Crystal & Space group & Case & Functional & Remark & Bulk modulus [GPa] & expt. \\
\hline
ZrTi3Si4 & Pm & - & PET-OMat-S (machine-learned potential) & - & 142 & - \\
Br1 Cs2 Ge1 I5 & #107 & - & PET-OMAD-S (machine-learned potential) & - & 11 & - \\
ordered HgSe$_{0.5}$Te$_{0.5}$ & #115 & keeping the Cd$_2$SeTe lattice & DFT (PBEsol) & - & 51 & - \\
ScGaO3 & R-3 & - & DFT-LDA & - & 217 & - \\
NbW2MoS8 & P3m1 & - & GFN1-xTB (tight binding) & - & 58 & - \\
Cd2HgZnS4 & P3m1 & P3m1 order with 30% unlike pairs & PET-OMat-S (machine-learned potential) & - & 54 & - \\
Cd6 Mg1 Se1 Te6 & #8 & - & PET-OMAD-S (machine-learned potential) & - & 40 & - \\
Sn2Ge2SSe3 & R-3m & - & PET-MAD-S 1.6 (machine-learned potential) & - & 56 & - \\
Bi2 Hf3 S3 & #189 & - & MACE-MPA-0 (machine-learned potential) & - & 66 & - \\
Fe1 Mn1 Ti2 & #123 & - & DFT (PBE) & - & 181 & - \\
ordered Sn$_{0.5}$Si$_{0.5}$O$_2$ & #65 & - & DFT (PBEsol) & - & 242 & - \\
Al3 As2 Sb1 & #156 & - & PET-OMat-S (machine-learned potential) & - & 59 & - \\
cubic perovskite BaMoO$_3$ & #221 & - & r2SCAN meta-GGA & - & 194 & - \\
Ba2 O6 Pb1 Ti1 & #123 & - & MACE-MPA-0 (machine-learned potential) & - & 132 & - \\
O4 Ru1 V1 & #65 & - & CHGNet 0.3.0 (machine-learned potential) & doubtful: it relaxed to a cell whose proportions differ from the given one's by over 8% & 180 & - \\
Al1 Ga2 N3 & #164 & - & PET-OMat-S (machine-learned potential) & - & 213 & - \\
As1 In3 P1 Sb1 & #156 & - & DFT (PBEsol) & - & 53 & - \\
Ba2 O9 Sn3 Sr1 & #164 & - & MACE-MPA-0 (machine-learned potential) & - & 135 & - \\
Bi1 Li2 Nb1 O6 & #148 & - & MACE-MPA-0 (machine-learned potential) & - & 119 & - \\
Na2TaNbO6 & P4/mmm & - & MACE-MPA-0+D3(BJ) (machine-learned potential) & - & 188 & - \\
Ga1 P1 & #166 & - & DFT (PBE) & - & 69 & Ga1 P1 (F-43m): bulk modulus = 88.7 GPa \\
K1 O3 Ta1 & #221 & - & MACE-MPA-0 (machine-learned potential) & - & 175 & bulk modulus = 235 GPa (cubic perovskite, adiabatic) \\
Al1 Ga3 Mg2 O8 & #166 & - & SevenNet-l3i5 (machine-learned potential) & - & 166 & - \\
ordered Sn$_{0.5}$Ge$_{0.5}$ & #186 & - & WC & - & 53 & - \\
Na2 Pt1 & #194 & - & PET-OMat-S (machine-learned potential) & - & 29 & - \\
β′-ZnAg & - & - & DFT (PBE) & - & 92 & - \\
rock-salt ScN & - & - & DFT (PBE) & - & 199 & bulk modulus = 221 GPa (powder, synchrotron XRD in a diamond anvil cell to 53.9 GPa) \\
RhNi2 & P-3m1 & - & MACE-MPA-0 (machine-learned potential) & - & 221 & - \\
SnGe3 & P-4m2 & - & DFT-LDA & - & 63 & - \\
WNbC2 & P4/mmm & - & PET-OMat-S (machine-learned potential) & - & 315 & - \\
La1 Li1 Ni1 & #189 & - & PET-OMat-S (machine-learned potential) & - & 45 & - \\
Se3 Y4 & #166 & - & DFT (PBEsol) & - & 73 & - \\